First-principles data

Within r²SCAN, rhombohedral Ru7LiN2 (R3m) is found to have an atomic volume of 12 Å³ per atom.
Within HSE, orthorhombic WTiO5 (Amm2) (spin polarization neglected) is found to have an atomic volume of 13 Å³ per atom.
triclinic Be2Si5H10 (P-1) was studied in r²SCAN, where its atomic volume equals 18 Å³ per atom.
Within r²SCAN, tetragonal PtPd2LaB (P4mm) is found to have a magnetic moment of 0.0 Bohr magnetons per atom.
monoclinic NbTaAl2Na4O10 (Pm) was studied in PBE0, where its calculated Eg equals 4.9 eV.
rhombohedral ScAuO2 (R-3m) (temperature: 300) was studied in r²SCAN, where its κL along the highest-κ direction at 300 K (r2SCAN, BTE) equals 21.51 W/mK, its average LTC at 300 K excluding isotope scattering, from r2SCAN Boltzmann transport calculations equals 17.49 W/mK, its four-phonon contribution to the total scattering rate of heat-carrying phonons at 300 K (BTE, r2SCAN) equals 13.7 %, its thermal-conductivity-weighted median phonon mean free path at 300 K from r2SCAN BTE calculations equals 43.7 nm, its lattice thermal conductivity along the a axis at 300 K from the Boltzmann transport equation with r2SCAN equals 15.47 W/mK and its b-axis κl at T = 300 K obtained by solving the BTE with the r²SCAN functional equals 15.47 W/mK.
kyanite (Al2SiO5) was studied in r²SCAN, where its lattice thermal conductivity along the a axis at 600 K from the Boltzmann transport equation with r2SCAN equals 11.11 W/mK, its b-axis κl at T = 600 K obtained by solving the BTE with the r²SCAN functional equals 9.86 W/mK, its lattice thermal conductivity along [001] at 600 K obtained by solving the BTE with r2SCAN force constants equals 11.11 W/mK, its thermal-conductivity-weighted median phonon mean free path at 600 K from r2SCAN BTE calculations equals 33.0 nm, its average LTC at 600 K excluding isotope scattering, from r2SCAN Boltzmann transport calculations equals 10.67 W/mK and its four-phonon contribution to the total scattering rate of heat-carrying phonons at 600 K (BTE, r2SCAN) equals 4.5 %.
Within rev-vdW-DF2, triclinic As2Cl5 (P-1) is found to have a magnetic moment of 0.0 Bohr magnetons per atom.
Within r²SCAN+D4, rhombohedral GaGeSe (R-3m) is found to have a bulk modulus of 35 GPa.
Within HSE, Ba2PdTiO5 (P4/mmm) is found to have a calculated Eg of 2.5 eV.
Within r²SCAN+rVV10, orthorhombic MoYB4 (Pbam) is found to have an atomic volume of 11 Å³ per atom. Experiment gives it a volume of 10.51 Å³/atom (diffraction).
Within r²SCAN, GeRuO4 (Cmmm) is found to have a bulk modulus of 262 GPa.
Within AMSET without the carriers' screening of phonons (r²SCAN's bands fitted to HSE06's, with spin-orbit coupling), HgSe3 (C2) (temperature: 600, bands: hse06, carriers: electrons, doping: 19) is found to have an electron mobility at 600 K (AMSET) of 8 cm²/(V s), an electron drift mobility along the second-best axis at T = 600 K from AMSET of 7 cm²/(V s), a fraction of electron scattering due to polar phonons in the pure crystal at 600 K of 86 %, an intrinsic electron–polar-phonon scattering rate at 600 K of 167.8 per ps, an AMSET-calculated mobility at 600 K for an electron concentration of 10¹⁹ cm⁻³ of 7 cm²/(V s) and an n-type electrical conductivity from AMSET at a carrier density of 10¹⁹ cm⁻³ and T = 600 K of 11 S/cm.
Within r²SCAN+U, orthorhombic V2CoO6 (Pbcn) is found to have a bulk modulus of 160 GPa.
Within r²SCAN+rVV10, ZnGa4P4S (R3m) is found to have an E_form of -0.6 eV per atom.
The (130) surface plane of monoclinic Al2In4AgLi5Te12 (C2) was studied in r²SCAN, where its surface energy per unit area equals 0.3 J/m^2.
tetragonal SnAl2Te (I-42d) was studied in r²SCAN, where its density equals 4.11 g/cc, its signed distance to the hull of all other phases (positive above) equals 78 meV/atom and its cohesive energy equals 3.34 eV per atom.
Co4Ge3Sb6Te3 (R-3) (temperature: 300, carriers: electrons, doping: 19) was studied in r²SCAN, where its P-wave modulus M as provided to AMSET equals 175 GPa.
The (21-3) surface plane of monoclinic Se8S (C2) was studied in r²SCAN+rVV10, where its surface energy per unit area equals 0.2 J/m^2.
The (111) surface of Ba2NiTeO6 (Fm-3m) was studied in r²SCAN+U, where its surface energy per unit area equals 1.0 J/m^2.
Within HSE, NH4ZnF3 (P-4m2) is found to have a calculated Eg of 6.2 eV.
cubic Zr3ScC4 (Pm-3m) was studied in r²SCAN, where its ρ(300 K) equals 9 μΩ cm.
Within r²SCAN, orthorhombic InNb5TaSb (Pmm2) is found to have a modulus of elasticity in shear of 45 GPa and a Young's modulus of 124 GPa.
Within r²SCAN, tetragonal InZn3P3 (P4_2/nmc) is found to have an E_form of -0.3 eV per atom.
Within phonons alone in r²SCAN, at 300 K, Os2B (P63/mmc) is found to have a r2SCAN electron mean free path at 300 K of 12.2 nm.
Within HSE, orthorhombic SiC (Pbca) (carriers: both) is found to have a minimum vertical separation between the two highest valence bands near the VBM (HSE06) of 0.19 eV.
Within HSE, GeSbTe (P3m1) is found to have a calculated Eg of 0.2 eV.
Within AMSET without the carriers' screening of phonons (r²SCAN's bands fitted to HSE06's, with spin-orbit coupling), tetragonal PtSr4As2 (I-42d) (temperature: 900, bands: hse06, carriers: electrons, doping: 19) is found to have an electron mobility at 900 K (AMSET) of 4 cm²/(V s), an electron drift mobility along the second-best axis at T = 900 K from AMSET of 1 cm²/(V s), a fraction of electron scattering due to polar phonons in the pure crystal at 900 K of 95 %, an intrinsic electron–polar-phonon scattering rate at 900 K of 392.3 per ps, an AMSET-calculated mobility at 900 K for an electron concentration of 10¹⁹ cm⁻³ of 4 cm²/(V s) and an n-type electrical conductivity from AMSET at a carrier density of 10¹⁹ cm⁻³ and T = 900 K of 7 S/cm.
Within r²SCAN, the (101) surface plane of tetragonal Ni2ScB2C (I4/mmm) (spin polarization neglected) is found to have a work function Φ of 3.1 eV.
Within r²SCAN, Pd4ZnAl3 (P4/mmm) is found to have a modulus of elasticity in shear of 52 GPa and a Young's modulus of 141 GPa.
Within r²SCAN, hexagonal Mo3Hf2Si (P6_3/mmc) is found to have a magnetic moment of 0.0 Bohr magnetons per atom.
orthorhombic CdTe2 (Pbca) (temperature: 600, bands: hse06, carriers: holes, doping: 19) was studied in AMSET without the carriers' screening of phonons (r²SCAN's bands fitted to HSE06's, with spin-orbit coupling), where its AMSET-predicted Seebeck coefficient α at nh = 10¹⁹ cm⁻³ and T = 600 K equals 439 μV K⁻¹, its AMSET power factor S²σ at optimal hole doping at 600 K equals 20.3 μW/(cm K²), its maximum p-type power factor along the best axis at 600 K from AMSET equals 22.1 μW/(cm K²), its AMSET peak σS² along the most favorable axis divided by σS² along the least favorable axis at equal p-type doping and 600 K equals 1.2 and its dimensionless figure of merit at 600 K, optimized over hole concentration, for an assumed phonon thermal conductivity equals 0.77.